At the DFT (r2SCAN) level, Y2Tc3Os in #194 shows a mean atomic volume of 18 A^3/atom.
According to DFT (r2SCAN), the (103) surface of Rh3ZnAl2 in P4/mmm has a specific surface energy of 2.2 J/m2.
According to perturbation theory (r2SCAN), AgZn3GaS5 in #1 has an AMSET input high-frequency relative permittivity of 5.7.
According to r2SCAN+rVV10, Sr2YTaO6 in I4/m has a mean atomic volume of 14 A^3/atom. In experiments on Sr2YTaO6 (P21/c), the volume is 14.04 Å³/atom (293 K, diffraction).
According to hybrid DFT (HSE06), Tl2Cu2SnTe4 in #42 has a computed min. direct gap of 0.99 eV, a crystal density of 7.31 g/cm3 and a ΔE vs. competing phases of 9 meV/atom.
According to DFT (r2SCAN), diamond-cubic Ge in Fd-3m has a low-frequency dielectric constant of 18. In experiments on it, the static permittivity is 16.3 (diamond, 298 K).
According to optB86b-vdW, Bi2Te in #164 has a formation energy per atom of -0.1 eV/atom.
At the BSE on r2SCAN level, Bi3O2S3 in #139 shows a X-ray linear dichroism (XLD) at the sulfur K edge of 0.36 Mb and an energy of the first S K-edge peak below the conduction band minimum (BSE) of -1.0 eV.
According to DFT (r2SCAN), Th3CoPd2 in #63 (spin-paired calculation) has a crystal density of 11.45 g/cm3, an E_coh of 5.67 eV/atom and a N(E_F) of 0.677 per eV per atom.
At the HSEsol level, CdCN2 in R-3m shows a computed band gap E_g of 3.6 eV.
According to DFT (r2SCAN), FeB-type hafnium monoboride has a formation energy per atom of -0.8 eV/atom. Experimentally, HfB (phase not stated) has a formation enthalpy of -47 kcal/mol (298 K).
According to an independent-particle absorption spectrum (r2SCAN, shifted to HSE06's gap), Sc3AlO6 in #148 has an Abbe number of 46.0, a static birefringence Δn (IPA) of 0.006, a difference in optical absorption threshold between polarizations of 0.02 eV, an index of refraction n(λ → ∞) at the independent-particle level of 1.92, a high-frequency dielectric constant ε_∞ in the independent-particle approximation of 3.71 and a theoretical maximum solar cell efficiency for a film 50 nm thick of 0.0 %.
At the DFT (r2SCAN) level, the (10-12) face of Ba2Ga3Sn in #156 shows a specific surface energy of 0.6 J/m2.
According to ensemble Monte Carlo (on r2SCAN's valleys corrected by HSE06), chalcopyrite zinc germanium arsenide in #122 has an electron drift velocity reduction from E_peak to 2E_peak of 29 %, an electron v_d,max of 1.48 10⁷ cm/s, a field strength at which the electron drift velocity rises to 90% of its maximum of 1.2 kV/cm, a μ_e along the field (Monte Carlo) of 16000 cm2/V·s, an electric field at peak electron drift velocity of 1.7 kV/cm and a mean electron energy ⟨E⟩ (F = 100 kV/cm) of 0.521 eV.
At the DFT (r2SCAN) level, Hf5TiC6 in C2/m shows a plasma energy ħω_p (r2SCAN) of 3.66 eV, a r2SCAN square-wire resistivity ρ (w = 8 nm, T = 300 K) of 49.8 μΩ·cm, a r2SCAN electron-phonon resistivity at 77 K in the Ziman approximation of 1.02 μΩ·cm, a τ_Drude (300 K, r2SCAN) of 24.5 fs, a r2SCAN relative temperature coefficient of the electron-phonon resistivity, d(ln ρ)/dT, at 300 K of 0.499 % per K and a r2SCAN electrical resistivity anisotropy ratio (max/min) of 1.02.
According to r2SCAN+rVV10, TlGaSe3 in #14 has a formation energy per atom of -0.5 eV/atom.
At the DFT (r2SCAN) level, the (111) surface of Sr5Rh6O18 in Im-3 (remark: perhaps lowered by a distortion) shows a specific surface energy of 1.0 J/m2.
According to DFT (r2SCAN), the (20-21) surface of WRh3 in P63/mmc has a specific surface energy of 2.8 J/m2.
At the DFT (r2SCAN) level, Hf4PdCu in P4/mmm shows a formation energy per atom of -0.3 eV/atom.
According to DFT (r2SCAN), Al2Si2O7 in #15 has a r2SCAN-BTE phonon thermal conductivity at 300 K, maximised over all directions of 24.08 W/(m·K).
According to rev-vdW-DF2, Li5PSe4Cl2 in #38 has a mean atomic volume of 20 A^3/atom.
At the DFT (r2SCAN) level, Mg3SbN in #221 shows a crystal density of 4.21 g/cm3 and a ΔE vs. competing phases of -37 meV/atom.
At the r2SCAN+rVV10 level, Li2ZrCl6 (lithium zirconium chloride) in #162 shows a mean atomic volume of 22 A^3/atom.
At the r2SCAN+rVV10 level, ZnAl2GeN4 in #31 shows a modulus of rigidity of 117 GPa and a Young's modulus of 294 GPa.
At the HSEsol level, Ba3Al2Sb4 in #62 shows a magnetization M of 0.0 μB/atom.
At the DFT (r2SCAN) level, the (0001) face of Sr3Co(CN)3 in #176 (spin-paired calculation) shows a specific surface energy of 0.7 J/m2.
According to r2SCAN+rVV10, Sr4GeP4 in #218 has a mean atomic volume of 27 A^3/atom.
According to PBE0, LuGaO3 in #185 has a magnetization M of 0.0 μB/atom.
At the hybrid DFT (HSE06) level, Li2BaSiTe4 in #121 shows a computed band gap E_g of 1.4 eV.
According to DFT (r2SCAN), Hf2MnZn in #123 has a modulus of rigidity of 69 GPa and a Young's modulus of 179 GPa.
At the hybrid DFT (HSE06) level, SrBAsO5 (strontium boroarsenate) in #144 shows a formation energy per atom of -2.3 eV/atom.
According to DFT (r2SCAN), Sc4GeS3 in I4/mmm has a hyperbolic window width ΔE of 0.00 eV, a chroma in the L*a*b* color space of 3, a L* value of 65, a color coordinate a* of -3, a CIE b* of 1 and a minimum ħω_p over polarizations of 4.33 eV.